| Formula | Symmetry | System | Theory | Remark | Result | measured |
|---|---|---|---|---|---|---|
| CsPb2FeO6 | C2/m | - | r2SCAN+rVV10 | - | largest atomic magnetic moment 3.95 Bohr magnetons; net magnetization 0.00 T; energy of the lowest non-ferromagnetic order relative to the ferromagnetic state -10 meV per magnetic atom | - |
| perovskite samarium manganite | - | - | r2SCAN+U | 4f levels left out | computed bandgap energy 0.38 eV | - |
| ScRhO3 | R-3 | no spin | r²SCAN | - | D_calc 5.84 g/cc; cohesion energy 5.91 eV per atom | - |
| Hf3Ni20Si6 | Fm-3m | - | r²SCAN | - | formation energy -0.50 eV per atom | - |
| orthorhombic sodium perchlorate | - | - | PBE0 | - | atomic volume 13.9 Å³/atom | volume 13.58 Å³/atom (diffraction) |
| rubidium hexafluorotantalate(V) (RbTaF6) | Fm-3m | - | r2SCAN, on the structure from HSE06, of the electrons alone | - | refractive index from the r2SCAN meta-GGA 1.282; birefringence Δn (r2SCAN) 0.000 | - |
| Li4Zn2Al4Si5 | I-4 | - | r²SCAN | - | atomic volume 17.1 Å³/atom | - |
| BaTl | I4/mmm | - | r²SCAN | - | D_calc 7.50 g/cc; formation energy with respect to competing phases 6 meV atom⁻¹; cohesion energy 2.59 eV per atom; electronic density of states at the Fermi level N(E_F) 0.64 per eV per atom | - |